Compound & Symmetry & Case & Method & Remark & Volume [Å³ per atom] & observed \\
\hline
In4AlP4Sb & Imm2 & +1.5% biaxial strain in the (001) plane & PET-MAD-S 1.6 (machine-learned potential) & - & 26.5 & - \\
Nb-W-Co-Ag compound Nb2WCo4Ag & Pmmm & -3% uniaxial strain along [100] & PET-OMat-S (machine-learned potential) & - & 13.7 & - \\
Mg2ZnS2Te & P3m1 & - & GGA-PBEsol & - & 19.3 & - \\
Ag6Bi2SC4O16 & Fd-3 & - & r²SCAN & - & 13.9 & - \\
FePd8Cu2 & C2/m & - & r²SCAN & - & 14.2 & - \\
hafnium sulfide (Hf2S) & P63/mmc & - & MACE-MPA-0 (machine-learned potential) & - & 19.6 & - \\
Cu2GeSeS2 & Cc & - & PET-OMAD-S (machine-learned potential) & - & 18.9 & - \\
La4FeCuCo2Ge8 & Cm & at 5 GPa & GGA-PBEsol & - & 18.1 & - \\
C3H6N2S & P21/c & at 0.5 GPa & r2SCAN+D3(BJ) & - & 8.9 & C3H6N2S (P21/c) at ambient pressure: volume = 9.55 Å³/atom (120 K, diffraction) \\
Ag5CuO2Te & P4/mmm & - & r²SCAN & doubtful: it relaxed to a cell whose proportions differ from the given one's by over 8% & 19.7 & - \\
Ca3MgZn2N2Sb2 & Pm & - & PET-OMat-S (machine-learned potential) & - & 20.9 & - \\
tin copper silver sulfide (Sn3Cu2AgS8) & R-3m & - & HSE & - & 21.8 & - \\
3R-AgInO2 & - & -1% biaxial strain in the (11-20) plane & GGA-PBEsol & - & 14.5 & unstrained AgInO2 (R-3m): volume = 14.63 Å³/atom (diffraction) \\
SrNbS3 & Pm-3m & - & rMS-RPBEl & - & 23.0 & - \\
Ge2Zn2STe3 & P4/mmm & - & vdW-DF2 & - & 28.2 & - \\
AgAlGeO4 & I-4 & -1.2% biaxial strain in the (001) plane & r²SCAN & - & 14.2 & - \\